Computed values

1. hexagonal SiGe [P-6m2, hexagonal]: PET-OMat-S (machine-learned potential) (remark: without LO-TO splitting) maximum zone-center phonon frequency (no LO-TO splitting) 448 cm^-1; vs expt.: Si0.5Ge0.5 (diamond-type random alloy, Fd-3m): highest zone-centre phonon = 490 cm⁻¹ (film, 300 K, Raman scattering)
2. rhombohedral Pb6ZnTe7 [R-3m, rhombohedral]: GFN1-xTB (tight binding) C44 39.90 GPa
3. trigonal cadmium(II) selenide [P3_221, trigonal], on the lattice of HgSe: PBE+D3(BJ) (remark: doubtful: the cell may not be fully relaxed) ⟨dNN⟩ 2.683 Å, average nearest-neighbor distance at the 2-coordinate Cd site 2.683 Å
4. tetragonal Li2HfWO6 [P4/m, tetragonal]: revPBE (remark: doubtful) CBM effective mass 0.68 m₀
5. hexagonal SrPd5 [P6/mmm, hexagonal]: PBEsol C33 250.3 GPa, C44 60.44 GPa, Hill-averaged Poisson ratio 0.308, vL (polycrystal) 4.661 km/s, polycrystalline transverse sound velocity 2.456 km/s, θD from the mean sound velocity 311.5 K
6. orthorhombic SnGeO4 [Cmmm, orthorhombic], +0.75% shear strain between [010] and [001]: PBE0@PBE calculated E_gap 3.07 eV
7. tetragonal germanium ditelluride [P4_2/nmc, tetragonal]: PBE+D3(BJ) average DOS within approximately ±0.2 eV of the Fermi level 0.387 states/eV per atom
8. monoclinic SnSSe [P2/m, monoclinic], +3% uniaxial strain along [001]: PBE+D3(BJ) (remark: without LO-TO splitting) maximum zone-center phonon frequency (no LO-TO splitting) 296 cm^-1
9. monoclinic metallic silver [C2/m, monoclinic]: PBE calculated density 10.05 g cm⁻³, ⟨dNN⟩ 2.906 Å, cell parameter a 4.117 Å, length of lattice vector b 4.166 Å, lattice parameter c 2.906 Å, angle β between the conventional lattice vectors a and c 134.3 deg; vs expt.: Ag (Fm-3m): density = 10490 kg/m³ (>99% pure)
10. hexagonal K5LiSe3 [P-62m, hexagonal], at 3 GPa: r2SCANh calculated direct band gap 2.509 eV
11. rhombohedral MgZnO2 [R3m, rhombohedral], +1% biaxial strain in the (0001) plane: WC wavenumber of the lowest-lying optical phonon at the Brillouin zone centre (negative if imaginary) 122.3 cm^-1
12. orthorhombic FePdNi [Imm2, orthorhombic], -3% uniaxial strain along [010]: PBEsol net magnetization 1.25 Bohr magnetons per atom
13. tetragonal KMgSb [P4/nmm, tetragonal]: PBEsol+D3(BJ) (remark: without LO-TO splitting) maximum zone-center phonon frequency (no LO-TO splitting) 287 cm^-1
14. trigonal W3MoS3Se5 [P3m1, trigonal], -3.6% biaxial strain in the (0001) plane: PBE+D3(BJ) calculated direct band gap 1.078 eV
15. hexagonal Ag2Ga [P-62m, hexagonal]: rSCAN formation enthalpy -0.02 eV/atom
16. trigonal Ag3In [P-3m1, trigonal]: LAK (remark: doubtful) average DOS within approximately ±0.2 eV of the Fermi level 0.285 states/eV per atom, mean Fermi velocity ⟨vF⟩ 11.97 10⁵ m/s